{"formula": "C", "sg": "Fd-3m", "xc": "PBEsol", "ρ [g cm⁻³]": 3.563, "avg. NN distance rNN [Å]": 1.538, "unit-cell parameter a [Å]": 3.551, "mean distance between the carbon site and the 4 closest atoms [Å]": 1.538, "observed": "density = 3.514 g/cm³ (diamond, 293 K), a = 3.57 Å (diamond, experimental reference value)"}
{"formula": "NiPdRh4S8", "sg": "F-43m", "case": "(001)-plane biaxial strain: +2.4%", "xc": "PBE", "ρ [g cm⁻³]": 5.710, "avg. NN distance rNN [Å]": 2.324, "shortest Rh–X distance (X in the first shell) [Å]": 2.372, "longest Rh bond length in the first coordination shell [Å]": 2.418, "out-of-plane strain ε⊥ for the (001) orientation [%]": -3.151}
{"formula": "NaAuClI", "sg": "Pmm2", "xc": "PBE+D3(BJ)", "ρ [g cm⁻³]": 5.983, "avg. NN distance rNN [Å]": 2.655, "unit-cell parameter a [Å]": 4.539, "b-axis length [Å]": 5.052, "c [Å]": 4.627, "mean distance between the sodium site and the 8 closest atoms [Å]": 3.160}
{"formula": "Ni2In-type CaH2", "xc": "r2SCAN", "ρ [g cm⁻³]": 2.090, "avg. NN distance rNN [Å]": 2.322, "unit-cell parameter a [Å]": 3.806, "c [Å]": 5.333, "closest interatomic contact involving calcium [Å]": 2.197, "observed": "CaH2 (distorted PbCl2 type, Pnma): density = 1.9 g/cm³"}
{"formula": "ZrSi3O8", "sg": "C2/m", "xc": "r2SCAN", "ρ [g cm⁻³]": 4.699, "avg. NN distance rNN [Å]": 1.805, "unit-cell parameter a [Å]": 8.545, "b-axis length [Å]": 5.768, "c [Å]": 4.357, "conventional-cell β [degrees]": 92.87}
{"formula": "ZnCl2", "sg": "R-3m", "xc": "PBE+D3(BJ)", "ρ [g cm⁻³]": 3.528, "avg. NN distance rNN [Å]": 2.469, "unit-cell parameter a [Å]": 3.557, "c [Å]": 17.57, "mean distance between the zinc site and the 6 closest atoms [Å]": 2.469, "observed": "ZnCl2 (phase not stated): density = 2.907 g/cm³ (298 K)"}
{"formula": "FeCoPt2", "sg": "F-43m", "xc": "PBE", "ρ [g cm⁻³]": 14.81, "avg. NN distance rNN [Å]": 2.640, "unit-cell parameter a [Å]": 6.096, "mean distance between the platinum site and the 8 closest atoms [Å]": 2.640}
{"formula": "MgMn2Se4", "sg": "Fd-3m", "case": "AFM, alternating (001) planes", "xc": "LDA", "ρ [g cm⁻³]": 5.358, "avg. NN distance rNN [Å]": 2.441}
{"formula": "Ta3WS8", "sg": "Imm2", "xc": "PBE+D3(BJ)", "ρ [g cm⁻³]": 7.510, "avg. NN distance rNN [Å]": 2.443, "unit-cell parameter a [Å]": 3.266, "b-axis length [Å]": 23.47, "c [Å]": 5.671, "mean distance between the tungsten site and the 6 closest atoms [Å]": 2.425}
{"formula": "ZrTi2NiSi4", "sg": "Pm", "xc": "PBEsol", "ρ [g cm⁻³]": 4.934, "avg. NN distance rNN [Å]": 2.415, "unit-cell parameter a [Å]": 4.932, "b-axis length [Å]": 3.711, "c [Å]": 6.681, "conventional-cell β [degrees]": 99.83}
{"formula": "Zr3GeO8", "sg": "P2/m", "xc": "PBE", "ρ [g cm⁻³]": 5.352, "avg. NN distance rNN [Å]": 2.022, "unit-cell parameter a [Å]": 4.791, "b-axis length [Å]": 3.198, "c [Å]": 9.605, "conventional-cell β [degrees]": 90.98}
{"formula": "PtAl2", "sg": "P4/mmm", "xc": "PBE", "ρ [g cm⁻³]": 7.734, "avg. NN distance rNN [Å]": 2.590, "unit-cell parameter a [Å]": 4.211, "c [Å]": 3.016, "mean distance between the platinum site and the 10 closest atoms [Å]": 2.675, "observed": "PtAl2 (Fm-3m): density = 7.963 g/cm³ (X-ray)"}
{"formula": "Co3NiAl4", "sg": "R3", "xc": "PBEsol", "ρ [g cm⁻³]": 5.998, "avg. NN distance rNN [Å]": 2.375, "unit-cell parameter a [Å]": 6.461, "c [Å]": 7.888, "mean distance between the cobalt site and the 13 closest atoms [Å]": 2.613}
{"formula": "YInGa2O6", "sg": "P-3m1", "xc": "PBEsol", "ρ [g cm⁻³]": 6.127, "avg. NN distance rNN [Å]": 1.992, "unit-cell parameter a [Å]": 3.412, "c [Å]": 11.80, "mean distance between the yttrium site and the 6 closest atoms [Å]": 2.234}
{"formula": "NaLaSn2O6", "sg": "Imm2", "xc": "r2SCAN", "ρ [g cm⁻³]": 6.391, "avg. NN distance rNN [Å]": 2.119, "unit-cell parameter a [Å]": 5.687, "b-axis length [Å]": 7.969, "c [Å]": 5.679, "mean distance between the tin site and the 6 closest atoms [Å]": 2.059}
{"formula": "ilmenite-type MgGeO3", "xc": "PBE", "ρ [g cm⁻³]": 4.769, "avg. NN distance rNN [Å]": 1.921, "unit-cell parameter a [Å]": 5.011, "c [Å]": 13.93, "mean distance between the germanium site and the 6 closest atoms [Å]": 1.933, "observed": "density = 4.97 g/cm³ (ilmenite), a = 4.937, c = 13.741 Å (298 K, X-ray powder diffraction)"}
{"formula": "ordered Al0.5In0.5GaO3", "sg": "R3", "xc": "PBEsol", "ρ [g cm⁻³]": 6.192, "avg. NN distance rNN [Å]": 1.934, "unit-cell parameter a [Å]": 5.072, "c [Å]": 13.62, "mean distance between the aluminum site and the 6 closest atoms [Å]": 1.929}
{"formula": "PdSi", "sg": "F-43m", "xc": "PBE", "ρ [g cm⁻³]": 5.503, "avg. NN distance rNN [Å]": 2.362, "unit-cell parameter a [Å]": 5.455, "closest interatomic contact involving palladium [Å]": 2.362, "observed": "PdSi (MnP type, Pnma): density = 7.693 g/cm³ (X-ray density)"}
{"formula": "InAl5N5As", "sg": "P3m1", "xc": "rVV10", "ρ [g cm⁻³]": 4.117, "avg. NN distance rNN [Å]": 1.954, "unit-cell parameter a [Å]": 3.276, "c [Å]": 17.12, "mean distance between the indium site and the 3 closest atoms [Å]": 2.122}
{"formula": "BaSrZr2O6", "sg": "P4/mmm", "xc": "PBEsol", "ρ [g cm⁻³]": 5.816, "avg. NN distance rNN [Å]": 2.249, "unit-cell parameter a [Å]": 5.881, "c [Å]": 4.156, "mean distance between the zirconium site and the 6 closest atoms [Å]": 2.079}
{"formula": "rutile NbO2", "xc": "PBEsol", "ρ [g cm⁻³]": 5.932, "avg. NN distance rNN [Å]": 2.013, "unit-cell parameter a [Å]": 4.923, "c [Å]": 2.885, "mean distance between the niobium site and the 6 closest atoms [Å]": 2.043, "observed": "density = 5.9 g/cm³ (rutile type), a = 4.84, c = 2.99 Å (rutile type, powder)"}
{"formula": "ordered Mg2HfSn0.5Si0.5N4", "sg": "P1", "xc": "PBE", "ρ [g cm⁻³]": 5.567, "avg. NN distance rNN [Å]": 1.976, "unit-cell parameter a [Å]": 5.269, "b-axis length [Å]": 5.879, "c [Å]": 6.866, "mean distance between the hafnium site and the 4 closest atoms [Å]": 2.060}
{"formula": "B1 ScS", "case": "(110)-plane biaxial strain: -1.5%", "xc": "PBEsol", "ρ [g cm⁻³]": 3.806, "avg. NN distance rNN [Å]": 2.538, "shortest S–X distance (X in the first shell) [Å]": 2.538, "longest S bond length in the first coordination shell [Å]": 2.574, "out-of-plane strain ε⊥ for the (110) orientation [%]": 1.265, "observed": "unstrained ScS (Fm-3m): density = 3.66 g/cm³ (x-ray)"}
{"formula": "B2 MgAg", "sg": "Pm-3m", "xc": "r2SCAN", "ρ [g cm⁻³]": 6.119, "avg. NN distance rNN [Å]": 2.856, "unit-cell parameter a [Å]": 3.298, "mean distance between the silver site and the 8 closest atoms [Å]": 2.856, "observed": "density = 6.089 g/cm³ (beta', single crystal, 150 K), a = 3.313 Å (295 K)"}